Formula; Space group; System; Functional; Remark; Result; expt.
SnPb4Te5; C2/m, no. 12; neutral tin-on-tellurium antisite defect (next to 5 Pb and 1 Sn), 30-site supercell; rSCAN; -; "theoretical widest gap in the density of states around E_F 0.357 eV; theoretical occupied-unoccupied gap 0.000 eV"; Pb0.8Sn0.2Te (alloy, Fm-3m): band gap = 0.21 eV (300 K, p-type, electrolyte contact, near-surface region, capacitance-voltage extrapolation)
Al2YLaO6; R32, no. 155; neutral aluminum-on-lanthanum antisite defect, 40-site supercell; PBE0; -; "theoretical widest gap in the density of states around E_F 6.589 eV; theoretical occupied-unoccupied gap 6.589 eV"; -
Zn5MgO6; P3m1, no. 156; -; PBE; -; "theoretical widest gap in the density of states around E_F 1.026 eV; theoretical occupied-unoccupied gap 1.026 eV"; -
Al2TiYO6; R3, no. 146; lead atom occupying an aluminum lattice site (site 1 of 2), dopant: Pb, 25%; B3LYP; doubtful: the cells may differ in a second way, such as a distortion that only some of them made, so their differences needn't come from the stated change; "theoretical widest gap in the density of states around E_F 2.481 eV; theoretical occupied-unoccupied gap 1.127 eV; maximum spin magnetic moment on a single atom 0.403 Bohr magnetons"; -
sodium indate; R-3m, no. 166; -; HSE06@PBE; -; "theoretical widest gap in the density of states around E_F 3.489 eV; theoretical occupied-unoccupied gap 3.489 eV"; band gap = 3.9 eV (rhombohedral delafossite, powder, diffuse reflectance spectroscopy)
AlGa5N6; Cm, no. 8; neutral aluminum self-interstitial, 24-site supercell; r²SCAN; -; "theoretical widest gap in the density of states around E_F 1.289 eV; theoretical occupied-unoccupied gap 0.000 eV"; -
Ti3Sr2BaO9; P-3m1, no. 164; nickel atom occupying a titanium lattice site (site 1 of 2), dopant: Ni, 16.7%; PBEsol+U; -; "theoretical widest gap in the density of states around E_F 1.310 eV; theoretical occupied-unoccupied gap 0.838 eV"; -
PtCdF6; R-3, no. 148; -; r²SCAN; -; "theoretical widest gap in the density of states around E_F 2.801 eV; theoretical occupied-unoccupied gap 2.801 eV"; -
ordered CdS0.5Se0.5; R3m, no. 160; phosphorus atom occupying a sulfur lattice site, 1 in every 7 substituted; AM05; doubtful: the moment doesn't fit the electron count, so bands are partly filled on this k-mesh; "theoretical widest gap in the density of states around E_F 0.740 eV; theoretical occupied-unoccupied gap 0.000 eV"; -
ordered Ge0.25Si0.75O2; Cmmm, no. 65; -; LDA; -; "theoretical widest gap in the density of states around E_F 3.666 eV; theoretical occupied-unoccupied gap 3.666 eV"; -
Bi2Al4O9; Pbam; neutral O vacancy (site 3 of 4), 30-atom cell; PBEsol; -; "theoretical widest gap in the density of states around E_F 1.442 eV; theoretical occupied-unoccupied gap 1.442 eV"; -
defect chalcopyrite cadmium gallium selenide; I-4, no. 82; germanium atom occupying a gallium lattice site (site 1 of 2), 1 in every 10 substituted; r²SCAN; -; "theoretical widest gap in the density of states around E_F 1.260 eV; theoretical occupied-unoccupied gap 0.211 eV"; undoped CdGa2Se4 (I-4): band gap = 2.43 eV